Simulation summary

## Se4Te4VW3 (Pmm2)
rVV10 results
electronic density of states near the Fermi level (within about 0.4 eV): 0.348 states/eV per atom
Hill-averaged shear modulus G_H: 27.90 GPa
E_Hill: 69.07 GPa
Poisson's ratio (Hill): 0.238

## Sn4Se7S (Cm)
r2SCAN+rVV10 results
average distance from the Sn site to its 6 nearest neighbors: 2.696 angstrom

## AgCd2InS4 (I-42m), at 3 GPa
PBE0 results
remark: without LO-TO splitting
top zone-centre optical mode: 336 1/cm

## AgS2Y (P3m1)
r²SCAN results
average electron effective mass: 0.93 m0

## RhPdO2 (R-3m)
vdW-DF3-opt1 results
volume: 11.9 Å3/atom

## Br3Cl2Tl5 (C2/m)
optB88-vdW results
heat of formation: -1.18 eV/atom

## Cd2MgSe3 (Cc)
PET-OMat-S (machine-learned potential) results
heat of formation: -0.83 eV/atom

## MoS4W (P-6m2), +4.5% biaxial strain in the (0001) plane, other dimensions held
N12-SX results
calculated direct band gap: 1.415 eV
experiment: unstrained MoS4W (alloy, P63/mmc): smallest direct gap = 1.85 eV (photoluminescence)